First-principles data

Task: estimate the r2SCAN meta-GGA result for Pt4NiAl2Co3 in Amm2 (remark: doubtful: it includes the strain energy of another functional's geometry).
Answer: formation energy from the elements -0.48 eV atom⁻¹

Task: estimate the vdW-DF-cx result for V6O in P-31m.
Answer: V/N 12.2 Å3/atom

Q: What does HSE06 hybrid DFT give for Mn6Te5S in R3 (+0.8% uniaxial strain along [11-20])?
A: The average strain perpendicular to the loading direction is -0.234 %.

Q: What does MACE-MPA-0 (machine-learned potential) give for Zr3Rh3Al2Ga in Amm2?
A: The V/N is 17.3 Å3/atom.

Q: What does DFT (PBEsol) give for GdSc2ZnN in P4/mmm?
A: The net magnetic moment μ is 1.49 μB per atom.

Task: estimate the PET-OMat-S (machine-learned potential) result for LaY3Co2In2 in Cm (-1% biaxial strain in the (001) plane).
Answer: V/N 24.5 Å3/atom

Task: estimate the HSE06 hybrid DFT result for CaInAlSe4 in I-4.
Answer: electron effective mass m* 0.29 m_0

Task: estimate the MACE-MPA-0 (machine-learned potential) result for Nb4GaTe8 in F-43m.
Answer: lowest zone-center optical phonon frequency (negative if imaginary) 51.30 cm^-1

Q: What does r2SCAN meta-GGA give for CaMgMo2N6 in P1 (+1% biaxial strain in the (010) plane)?
A: The elastic strain energy is 1.275 meV per atom and the average in-plane stress (tensile positive) is 1.686 GPa.

Q: What does HSE12 give for ZnSc2O in R-3m?
A: The mean density of states in a window of roughly ±0.2 eV centred on EF is 0.388 states/eV per atom, the mean Fermi speed is 5.618 10⁵ m/s, the Voigt–Reuss–Hill shear modulus is 74.28 GPa, the E_VRH is 181.7 GPa, the elastic modulus C11 is 212.3 GPa and the elastic modulus C12 is 56.76 GPa.

Task: estimate the r2SCAN meta-GGA result for CdGeTeO6 in P-31c.
Answer: electron effective mass m* 0.28 m_0

Q: What does PBEsol+DMFT give for BaTi2AlO6 in Cm (+1% uniaxial strain along [001])?
A: The theoretical energy gap is 1.08 eV.

Q: What does r2SCAN meta-GGA give for a two-dimensional (2D) nanosheet of ordered SnSe0.75Te0.25 (+1.5% biaxial strain in its plane)?
A: The electron effective mass m* is 0.19 m_0.

Q: What does rev-vdW-DF2 give for Hf3NbO8 in P-4m2 (-2.25% biaxial strain in the (001) plane) (remark: doubtful: the average over energy may be far from the value at the Fermi level itself, and can even change the other way)?
A: The mean density of states in a window of roughly ±0.4 eV centred on EF is 0.327 states/eV per atom.

Q: What does PBEsol+D3 give for LiO2Cl in P42/ncm (remark: doubtful: it relaxed to a cell whose proportions differ from the given one's by over 8%)?
A: The V/N is 13.2 Å3/atom.
In the lab, it shows a volume of 14.35 Å³/atom (293 K, diffraction).

Q: What does vdW-DF-C09 give for SrY2Cl8 in P4/mmm?
A: The lowest zone-center optical phonon frequency (negative if imaginary) is -54.46 cm^-1.